{"compound": "BiSbSTe2", "system": "sheet, two layers, parallel, Te over Te", "method": "r²SCAN+rVV10", "remark": "doubtful", "ionization potential [eV]": 6.22}
{"compound": "SrMgZnN2", "space_group": "P2/m", "system": "1 + 1 superlattice", "method": "DFT (PBEsol)", "calculated band-gap energy [eV]": 0.97}
{"compound": "TiCrN₂", "space_group": "No. 123", "method": "DFT (PBE)", "volume per atom [Å³/atom]": 9.3}
{"compound": "ferroelectric LiNbO3", "space_group": "R3c", "method": "RPBE", "orientationally averaged effective hole mass (harmonic average) [m_e]": 1.912}
{"compound": "TiSiO₄ (titanium orthosilicate)", "space_group": "No. 65", "method": "GW (G0W0 from PBE)", "calculated band-gap energy [eV]": 2.80}
{"compound": "Bi₂Se₂Te", "system": "2D form, two layers, parallel, Se over Se", "method": "PBE+D3(BJ)", "conduction band minimum below the vacuum level [eV]": 4.72}
{"compound": "InSbTe₃", "system": "2D form", "method": "DFT (r2SCAN)", "remark": "doubtful", "ionization potential [eV]": 4.94}
{"compound": "CuCoNiGe₂", "space_group": "No. 6", "system": "2 + 2 superlattice", "method": "SevenNet-l3i5 (machine-learned potential)", "elastic-constant Debye temperature TD [K]": 348.2}
{"compound": "Fe4CoCuNi2", "space_group": "P4/mmm", "system": "1 + 1 superlattice", "method": "EAM (force field)", "isotropic shear modulus μ (Hill approximation) [GPa]": 46.38, "polycrystalline Young's modulus (Hill) [GPa]": 124.9, "single-crystal elastic constant C11 [GPa]": 242.0, "single-crystal elastic constant C12 [GPa]": 42.16, "single-crystal elastic constant C13 [GPa]": 124.6, "single-crystal elastic constant C33 [GPa]": 158.2}
{"compound": "HfZrNbNiSi₄", "space_group": "No. 6", "system": "1 + 1 superlattice", "method": "DFT (PBE)", "avg. distance from Hf to its 8 NNs [Å]": 2.828, "avg. distance from Zr to its 8 NNs [Å]": 2.800}
{"compound": "CuI", "system": "sheet", "method": "r²SCAN+D3(BJ)", "conduction band minimum below the vacuum level [eV]": 2.39}
{"compound": "GaNiZn₂Sb₂", "space_group": "No. 115", "system": "1 + 1 superlattice", "method": "DFT (PBEsol)", "volume per atom [Å³/atom]": 19.4}
{"compound": "Cd₃ZnS₂Se₂", "space_group": "No. 6", "method": "WC", "orientationally averaged effective hole mass (harmonic average) [m_e]": 0.236}
{"compound": "GeBiSbTe₄", "system": "2D form, two layers, turned 180°, Te over a deeper Te", "method": "rev-vdW-DF2", "unit-cell edge length a [Å]": 4.281, "average nearest-neighbor distance [Å]": 3.005, "vertical distance between the top and bottom atoms [Å]": 25.38, "vertical separation of the two layer centers [Å]": 14.16}
{"compound": "GeO₂ (germania)", "space_group": "No. 141", "method": "PET-MAD-S 1.6 (machine-learned potential)", "volume per atom [Å³/atom]": 10.3, "observed": "GeO2 (P42/mnm): volume = 9.20 Å³/atom (diffraction)"}
{"compound": "Ga₄PAsBi₂", "space_group": "No. 8", "method": "DFT (r2SCAN)", "formation energy [eV/atom]": -0.15}
{"compound": "WSeTe", "system": "2D form, two layers, turned 180°, Te over a hollow", "method": "HSE06@PBE", "remark": "doubtful", "conduction band minimum below the vacuum level [eV]": 4.06}
{"compound": "TiGe", "space_group": "No. 216", "method": "DFT (PBE)", "formation energy [eV/atom]": 0.42}
{"compound": "ordered Al₀.₅Ga₀.₅P", "space_group": "No. 115", "system": "1 + 1 superlattice", "method": "GLLB-SC", "electron effective mass m* [m_e]": 0.55}
{"compound": "GeBi₂SeTe₃", "system": "2D form, two layers, parallel, Se over Bi", "method": "rVV10", "remark": "doubtful", "WF [eV]": 4.26}
{"compound": "ordered Mg₀.₅Zn₀.₅Se", "space_group": "No. 29", "system": "2 + 2 superlattice", "method": "BLYP+D3", "electron effective mass m* [m_e]": 0.16}
{"compound": "InS", "system": "sheet", "method": "PBE+D3(BJ)", "unit-cell edge length a [Å]": 3.871, "average nearest-neighbor distance [Å]": 2.535, "vertical distance between the top and bottom atoms [Å]": 5.192}
{"compound": "ScHgInC₂", "space_group": "No. 115", "method": "MACE-MPA-0 (machine-learned potential)", "formation energy [eV/atom]": 0.90}
{"compound": "HfMgZn₄", "space_group": "No. 216", "system": "1 + 1 superlattice", "method": "DFT (PBE)", "density [g/cm3]": 7.743, "average nearest-neighbor distance [Å]": 2.735, "unit-cell edge length a [Å]": 7.358, "avg. distance from Mg to its 16 NNs [Å]": 3.086, "avg. distance from Hf to its 16 NNs [Å]": 3.082}
{"compound": "body-centered cubic vanadium", "method": "DFT (PBEsol)", "density of states within about 0.4 eV of the Fermi energy [states/eV per atom]": 1.565}
{"compound": "GeSe2", "system": "sheet, two layers, turned 180°, Se over a deeper Se", "method": "PBE+D3(BJ)", "density of states within about 0.2 eV of the Fermi energy [states/eV per atom]": 0.256, "binding energy per unit area between the two layers [J/m^2]": 0.385}
{"compound": "SnSb₂Te₄", "system": "2D form, two layers, turned 180°, Te over Sb", "method": "DFT (PBE)", "remark": "doubtful", "conduction band minimum below the vacuum level [eV]": 4.29}
{"compound": "Pd₂CoNiGe₂Si₂", "space_group": "No. 6", "system": "1 + 1 superlattice", "method": "MACE-MPA-0 (machine-learned potential)", "B0 [GPa]": 146}
{"compound": "2H-tungsten diselenide", "method": "PBE+D3(BJ)", "calculated band-gap energy [eV]": 0.87, "observed": "band gap = 1.2 eV (2H, bulk, indirect)"}
{"compound": "Pb", "space_group": "Fm-3m", "method": "DFT (PBEsol)", "remark": "doubtful", "density of states within about 0.4 eV of the Fermi energy [states/eV per atom]": 0.504}
{"compound": "CaLaBi", "space_group": "No. 139", "system": "1 + 1 superlattice", "method": "DFT (PBE)", "density of states within about 0.4 eV of the Fermi energy [states/eV per atom]": 0.778}
{"compound": "half-Heusler TiPtGe", "space_group": "No. 216", "method": "DFT (PBE)", "orientationally averaged effective hole mass (harmonic average) [m_e]": 0.652}